With r2SCAN, we obtain for AlBP<sub>2</sub> (P3m1) an average volume per atom of 15.9 Å³/atom.

Calculations on Co<sub>3</sub>Fe<sub>2</sub>Pt<sub>3</sub> (P4mm) (-1% uniaxial strain parallel to [100]) with EAM (force field) yield an average volume per atom of 12.4 Å³/atom.

With MACE-MPA-0+D3(BJ) (machine-learned potential), we obtain for Zr3Si3N8 (R3) (+0.5% uniaxial strain along [0001]) an average volume per atom of 11.6 Å³/atom.

Calculations on Al<sub>4</sub>P<sub>2</sub>SeTe (Fmm2) with PBEsol yield an average volume per atom of 20.8 Å³/atom.

With PBE, we obtain for HfO<sub>4</sub>Si (F-43m) an average volume per atom of 23.0 Å³/atom. Measurements on HfO4Si (I41/amd) find a volume of 10.73 Å³/atom (diffraction).

With PBEsol, we obtain for GeSb<sub>2</sub>Se<sub>2</sub>Te<sub>2</sub> (Imm2) (under 2 GPa pressure) an average volume per atom of 27.4 Å³/atom.

With RPBE, we obtain for BaHfO<sub>6</sub>SrZr (P2/m) (under 6 GPa pressure) an average volume per atom of 14.4 Å³/atom.

With PBEsol, we obtain for α-Sr2VO4 (I4/mmm) an average volume per atom of 12.9 Å³/atom. Experimentally, it has a volume of 13.22 Å³/atom (diffraction).